First-principles data

Task: estimate the hybrid DFT (HSE06) result for the cadmium mercury selenide CdHg3Se4 (I-42m, No. 121).
Answer: calculated minimum direct band gap 0.212 eV

Task: estimate the DSH result for the barium strontium oxide BaSr2O3 (P-3m1, No. 164).
Answer: calculated minimum direct band gap 5.621 eV

Q: What does BEEF-vdW give for the cesium potassium lithium phosphide Cs3KLi2P2 (Pm, No. 6) ([001]–[010] shear strain: +2.25%)?
A: The calculated minimum direct band gap is 0.986 eV.

Q: What does evGW@r2SCAN give for CsKRb2Mg4P4 (I4mm, No. 107) (+1% isotropic strain within the (100) plane)?
A: The calculated minimum direct band gap is 2.861 eV.

Task: estimate the HISS result for Ca5SSe4 (Immm, No. 71).
Answer: calculated minimum direct band gap 3.749 eV

Q: What does DFT (r2SCAN) give for NaIrTe2 (P63/mmc)?
A: The calculated minimum direct band gap is 0.953 eV.

Task: estimate the rVV10 result for MgLa2ZrO6 (C2/m).
Answer: calculated minimum direct band gap 4.255 eV

Task: estimate the DFT (PBEsol) result for the potassium copper telluride KCuTe (P63/mmc, No. 194).
Answer: calculated minimum direct band gap 0.663 eV

As measured, NbO2F (alloy, Pm-3m) has a band gap of 3.1 eV (diffuse reflectance).
Task: estimate the DFT (r2SCAN) result for NbO2F (Imma).
Answer: calculated minimum direct band gap 2.366 eV

When unstrained SnO2 (P42/mnm) is measured, the band gap is 3.6 eV (bulk).
Q: What does DFT (PBEsol) give for the tin oxide SnO2 (Pbca, No. 61) (+1% isotropic strain within the (001) plane)?
A: The calculated minimum direct band gap is 0.723 eV.

Q: What does hybrid DFT (HSE06) give for Al3AsSb2 (I-4m2, No. 119)?
A: The calculated minimum direct band gap is 1.617 eV.

Q: What does optB86b-vdW give for AlB5N6 (P3m1, No. 156)?
A: The calculated minimum direct band gap is 4.809 eV.

Task: estimate the hybrid DFT (HSE06) result for Hf3Si4C7 (R3m, No. 160) (cell parameters taken from Ti3Si4C7).
Answer: calculated minimum direct band gap 1.567 eV

In experiments on BaSnO3 (Pm-3m), the smallest direct gap is 3.57 eV (cubic perovskite, single crystal, 300 K, STEM-EELS).
Task: estimate the hybrid DFT (HSE06) result for cubic BaSnO3 (Pm-3m).
Answer: calculated minimum direct band gap 2.950 eV

Task: estimate the hybrid DFT (HSE06) result for the beryllium silver tin selenide BeAg2SnSe4 (I-4, No. 82).
Answer: calculated minimum direct band gap 1.436 eV

Q: What does hybrid DFT (HSE06) give for Sr2CAs2ClBr (Cm)?
A: The calculated minimum direct band gap is 2.000 eV.

Task: estimate the DFT (PBEsol) result for InAl2SbAs2 (P3m1, No. 156).
Answer: calculated minimum direct band gap 0.279 eV

Task: estimate the hybrid DFT (HSE06) result for Rb2I2BrCl (Cm, No. 8).
Answer: calculated minimum direct band gap 3.014 eV

Q: What does HSE12 give for Sn3GeS2Se6 (P3m1, No. 156) (uniaxial strain ε = -1.2% along [1-100])?
A: The calculated minimum direct band gap is 1.251 eV.

Task: estimate the GW (G₀W₀@r2SCAN) result for Sr6S5Te (C2/m, No. 12).
Answer: calculated minimum direct band gap 4.138 eV

In the lab, unstrained LaAlO3 (perovskite, R-3c) shows a band gap of 5.6 eV.
Q: What does hybrid DFT (HSE06) give for rhombohedral perovskite LaAlO3 (uniaxial strain ε = +0.8% along [0001])?
A: The calculated minimum direct band gap is 5.399 eV.

Task: estimate the BEEF-vdW result for the indium aluminum phosphide InAl3P4 (P-43m, No. 215).
Answer: calculated minimum direct band gap 1.970 eV

Task: estimate the r2SCAN+D3(BJ) result for MgCu2GeSe3Te (Cm, No. 8).
Answer: calculated minimum direct band gap 0.387 eV

Q: What does PBE0 give for SnTeS4 (P2/m, No. 10)?
A: The calculated minimum direct band gap is 2.352 eV.

Q: What does hybrid DFT (HSE06) give for Cd2Zn3S4Se (I-4m2, No. 119)?
A: The calculated minimum direct band gap is 2.285 eV, the arithmetic mean of the Voigt and Reuss shear moduli is 25.08 GPa, the isotropic Young's modulus in the Voigt–Reuss–Hill (VRH) scheme is 66.76 GPa, the C11 is 107.0 GPa, the C12 is 33.27 GPa and the C13 is 55.64 GPa.

Q: What does hybrid DFT (HSE06) give for the lithium calcium phosphide LiCaP (P-6m2, No. 187) (cell parameters taken from LiSrP)?
A: The calculated minimum direct band gap is 1.865 eV.

When unstrained Si (phase not stated) is measured, the smallest direct gap is 3.4 eV (4.2 K, at the Γ point).
Q: What does DFT (r2SCAN) give for Si (C2/m, No. 12) (uniaxial [100] strain of +2%, laterally clamped)?
A: The calculated minimum direct band gap is 0.823 eV.

Q: What does DFT-LDA give for the calcium lead hafnium oxide CaPbHf2O6 (Imm2, No. 44)?
A: The calculated minimum direct band gap is 3.408 eV.

Task: estimate the DD-PBE0 result for InGa3Te3S (P3m1, No. 156).
Answer: calculated minimum direct band gap 1.181 eV

Task: estimate the hybrid DFT (HSE06) result for Ba2SrO3 (Cmcm) (at 1.5 GPa).
Answer: calculated minimum direct band gap 4.067 eV

Task: estimate the M08-SO result for the barium strontium niobium oxide Ba3SrNb2O9 (P-3m1, No. 164) (-2.4% isotropic strain within the (0001) plane).
Answer: calculated minimum direct band gap 7.512 eV

Q: What does PBEsol0 give for the palladium lead fluoride PdPbF6 (R-3m, No. 166)?
A: The calculated minimum direct band gap is 4.285 eV.